When Ca2Si3 (Immm) is calculated with HSE06, the mean atomic volume is 20.9 A^3/atom.
We ran TM on CaO2 (Cmcm) and found that its mean atomic volume is 13.8 A^3/atom.
We ran r²SCAN on Ru7Al (Fm-3m) and found that its mean atomic volume is 13.6 A^3/atom.
When PdNiGe (P4/nmm) (+0.75% biaxial strain in the (110) plane) is calculated with HSE12s, the mean atomic volume is 13.4 A^3/atom.
We ran PBEsol on AlO (Imm2) and found that its mean atomic volume is 14.7 A^3/atom.
We ran optB88-vdW on MoWSnTe6 (Cm) and found that its mean atomic volume is 28.6 A^3/atom.
We ran r²SCAN on Ga4N3P (P-43m) and found that its mean atomic volume is 13.4 A^3/atom.
We ran MS-PBEl on hexagonal-diamond Ge (P63/mmc) ((0001) biaxial strain, ε = +2.4%) and found that its mean atomic volume is 24.2 A^3/atom. Experimentally, unstrained Ge (Fd-3m) has a volume of 22.63 Å³/atom (298 K, diffraction).
When PtMo3Ta4 (Pmmm) is calculated with MACE-MPA-0 (machine-learned potential), the mean atomic volume is 16.9 A^3/atom.
When PbNa2GeSe4 (Cm) ((010) biaxial strain, ε = +1.5%) is calculated with r²SCAN, the mean atomic volume is 25.7 A^3/atom.
When AlInO3 (R3m) ((11-20) biaxial strain, ε = -1.2%) is calculated with LAK, the mean atomic volume is 11.0 A^3/atom.
When BeZnS2 (P-4m2) (-1.5% biaxial strain in the (001) plane) is calculated with PBEsol, the mean atomic volume is 16.3 A^3/atom.
We ran MS-PBEl on Al2GaN3 (P-3m1) and found that its mean atomic volume is 8.8 A^3/atom.
We ran PET-OMat-S (machine-learned potential) on MnCoNi4 (Pmm2) (at 10 GPa) and found that its mean atomic volume is 10.3 A^3/atom.
When Sc2GeSe4 (Fd-3m) is calculated with PBEsol, the mean atomic volume is 25.0 A^3/atom.
When Cd2Mg2SSe2Te (Amm2) is calculated with r²SCAN, the mean atomic volume is 28.2 A^3/atom.
When BiScSeTe2 (R-3m) is calculated with r2SCAN+rVV10, the mean atomic volume is 30.6 A^3/atom.
We ran r2SCAN+SOC on InAgAuPd (P42/mmc) and found that its mean atomic volume is 17.3 A^3/atom.
We ran OFR2 on GaNb2Sb3 (P-4m2) and found that its mean atomic volume is 20.1 A^3/atom.
When TiCr5 (C2/m) is calculated with r2SCAN+rVV10, the mean atomic volume is 11.9 A^3/atom.
When GaIn4P4As (I-4m2) (pressure: 0.5 GPa) is calculated with LDA, the mean atomic volume is 24.1 A^3/atom.
When MgWSe4 (P2/c) is calculated with HSE06, the mean atomic volume is 23.6 A^3/atom.
We ran r2SCAN+D3(BJ) on P2OS2 (Cmc21) and found that its mean atomic volume is 20.0 A^3/atom.
We ran r²SCAN on Al2Ga2PAs3 (Cm) and found that its mean atomic volume is 22.2 A^3/atom.
We ran r²SCAN on Al3InP2As2 (Amm2) (+3.6% [100] uniaxial strain) and found that its mean atomic volume is 23.3 A^3/atom.
When InMg2 (I4/mmm) is calculated with OFR2, the mean atomic volume is 22.2 A^3/atom.
When TaBiCaBaO6 (R3) is calculated with r2SCAN+D3(BJ), the mean atomic volume is 14.9 A^3/atom.
When Ni3W (Pm-3n) is calculated with PET-OMAD-S (machine-learned potential), the mean atomic volume is 11.7 A^3/atom.
We ran HSE06 on NiFeHfSi2 (I-4m2) (-2.4% [001] uniaxial strain) and found that its mean atomic volume is 13.1 A^3/atom.
We ran PBEsol on SnZn4AuCuLa2Ge (Amm2) and found that its mean atomic volume is 19.8 A^3/atom.
When NiRuSc2 (P4/mmm) is calculated with AM05, the mean atomic volume is 15.6 A^3/atom.
When GaFe5 (Cmmm) is calculated with HSE06, the mean atomic volume is 12.7 A^3/atom.